Simulation summary

- Ca3SeO6 (R-3): HSE06 theoretical band gap 4.9 eV
- GaAlBN3 (Imm2, orthorhombic): PBEsol mean electron effective mass 0.42 electron masses
- NaLuRuH6 (F-43m, cubic): PBEsol formation energy -0.5 eV per atom
- HfN (P63/mmc): r2SCAN (remark: doubtful: two programs disagree under PBEsol) volume 12 Å³ per atom [lab value: HfN (Fm-3m): volume 11.53 Å³/atom (diffraction)]
- BeZnI2Br2 (C2, monoclinic): HSE06+D3 density 3.825 g/cm³, mean distance to the nearest neighbour 2.316 Å, lattice constant a 8.529 Å, lattice constant b 11.27 Å, lattice constant c 6.079 Å, β of the conventional cell 133.5 °
- CsPbTlCl6 (P312, trigonal), +2% (11-20) biaxial strain, out-of-plane dimension fixed: PBEsol energy relative to the unstrained cell 2.206 meV/atom, mean in-plane stress, positive in tension 0.454 GPa
- Si2CN4 (Aea2, orthorhombic), -2.4% [100] uniaxial strain: r2SCAN (remark: without LO-TO splitting) highest zone-center phonon frequency 2334 cm⁻¹
- TlCdRhF6 (P312, trigonal): LDA (remark: doubtful: it includes the strain energy of another functional's geometry) formation energy -1.9 eV per atom